- hafnium nitride HfN (P6$_3$/mmc, no. 194), started as P63/mmc: GGA-PBEsol DOS within ~0.2 eV of E$_F$ 0.252 states/eV per atom, mean magnitude of the group velocity on the Fermi surface 5.122 10⁵ m/s
- lanthanum aluminum germanide LaAlGe (I4$_1$md, no. 109): PET-OMat-S (machine-learned potential) cell volume per atom 23.7 Å3/atom; vs experimental value: volume 23.23 Å³/atom (diffraction)
- B$_5$N$_4$P (R3m, no. 160): GFN1-xTB (tight binding) cell volume per atom 7.0 Å3/atom
- cobalt silicide CoSi (P6$_3$/mmc, no. 194): WC ΔH$_f$ -0.41 eV/atom; vs experimental value: CoSi (P213): formation enthalpy -100 kJ/mol (298 K)
- scandium indium gallium nitride ScIn$_2$GaN$_4$ (P3m1, no. 156), +2.4% biaxial strain in the (0001) plane: GGA-PBE electron effective mass 0.13 m_0
- molybdenum titanium nitride MoTiN$_2$ (R3m, no. 160): PET-OMAD-S (machine-learned potential) ΔH$_f$ -0.91 eV/atom
- Mo$_3$WS$_5$Se$_3$ (P3m1, no. 156), -1.6% biaxial strain in the (0001) plane: PBE+D3(BJ) cell volume per atom 17.7 Å3/atom
- lithium strontium niobium oxide LiSr$_3$NbO$_6$ (R$\bar{3}$c, no. 167): SevenNet-l3i5 (machine-learned potential) ΔH$_f$ -2.72 eV/atom